Computed values

Th2Ge (I4/mcm) was studied in the Boltzmann equation for a metal (r2SCAN, scaled by Ziman's formula, with PBEsol's spin-orbit correction), where its phonon-limited resistivity at 77 K from the Ziman formula (r2SCAN, including any spin-orbit correction) equals 5.48 μΩ cm.
orthorhombic K2PtS2 (Immm, orthorhombic) (temperature: 600, bands: hse06, carriers: electrons, doping: 19) was studied in AMSET without the carriers' screening of phonons (r2SCAN's bands fitted to HSE06's, with spin-orbit coupling), where its n-type carrier mobility at 600 K computed with AMSET equals 6 cm² V⁻¹ s⁻¹, its μe (AMSET, 600 K, second-best axis) equals 6 cm² V⁻¹ s⁻¹, its POP share of the total electron scattering rate at 600 K (pure crystal) equals 97 %, its electron POP scattering rate at 600 K (undoped crystal) equals 385.4 per ps, its electron drift mobility μ computed using AMSET at a carrier density of 10¹⁹ cm⁻³ and 600 K equals 6 cm² V⁻¹ s⁻¹ and its n-type electrical conductivity from AMSET at a carrier density of 10¹⁹ cm⁻³ and T = 600 K equals 9 S/cm.
orthorhombic Ba6Bi3O (Cmc21, orthorhombic) was studied in GGA-PBEsol, where its theoretical density equals 5.49 g/cc, its energy relative to competing phases equals 101 meV atom⁻¹ and its DOS at EF equals 0.63 per eV per atom.
rhombohedral AlSiS (R-3m, rhombohedral) was studied in HSE06+D3, where its aa component of the lattice thermal conductivity tensor at 300 K (phonon Boltzmann equation, DFT-HSE06) equals 40.57 W/(m·K), its κ_lat along the b axis at 300 K from the phonon Boltzmann equation in HSE06 equals 40.57 W/(m·K), its lattice part of the thermal conductivity parallel to c at 300 K (Boltzmann transport theory, HSE06 hybrid DFT) equals 4.57 W/(m·K), its fractional four-phonon scattering rate Γ4/Γ_tot of heat-carrying phonons at 300 K from the HSE06 Boltzmann transport equation (BTE) equals 7.3 %, its highest principal lattice thermal conductivity at 300 K from the Peierls–Boltzmann equation with the HSE06 hybrid functional equals 40.57 W/(m·K) and its cutoff MFP giving half of the total lattice thermal conductivity at 300 K by the BTE with the HSE06 hybrid functional equals 79.0 nm.
orthorhombic Ag3Au4 (Immm, orthorhombic) was studied in the bands' velocities (r2SCAN, with PBEsol's spin-orbit correction), where its unscreened plasma frequency (r2SCAN, spin-orbit corrected where applicable) equals 7.79 eV.
orthorhombic Ce2Ir3Al9 (Cmcm, orthorhombic) was studied in r²SCAN, where its max. atomic moment equals 0.71 μ_B, its magnetisation μ0M equals 0.00 T, its absolute spin polarisation at the Fermi level equals 0.00 % and its energy of the lowest non-ferromagnetic order relative to the ferromagnetic state equals -13 meV per magnetic atom.
Within r²SCAN, 3R-CaSi2 (R-3m) is found to have an atomic volume of 22.4 Å³ per atom. When CaSi2 (P-3m1) is measured, the volume is 22.25 Å³/atom (diffraction).
Within r²SCAN, orthorhombic ScCuSi (Pnma, orthorhombic) is found to have a ΔEf of -0.69 eV per atom.
Within r2SCAN+U, double perovskite Gd2ZnTiO6 is found to have a ΔEf of -3.29 eV per atom.
Within strained cells' levels (r2SCAN, without spin-orbit coupling), hexagonal Ga3AlSe4 (P63mc, hexagonal) is found to have a hole deformation potential of 3.5 eV.
orthorhombic BeHCl (Cmc21, orthorhombic) was studied in rev-vdW-DF2, where its calculated Eg (direct) equals 5.67 eV.
tetragonal AgZn2InPo4 (I-42m, tetragonal) was studied in HSE, where its calculated energy gap equals 0.08 eV.
Within r²SCAN, trigonal SrMg2N2 (P-3m1, trigonal) is found to have an atomic volume of 14.3 Å³ per atom.
tetragonal MnGa2 (P4/mmm, tetragonal) (gap: HSE06) was studied in Meep, on r2SCAN, where its reticle-induced offset in best focus between two pitches equals 10.2 nm and its dense L/S contrast of the mask equals 91.9 %.
Within vdW-DF-cx, for its lowest face, hexagonal Ca5Si7 (P-62m, hexagonal) is found to have a γs of 0.93 J/m^2 and an electron work function of 3.72 eV.
tetragonal YAg4Al2 (I4/mmm, tetragonal) was studied in r²SCAN, where its ΔEf equals -0.25 eV per atom.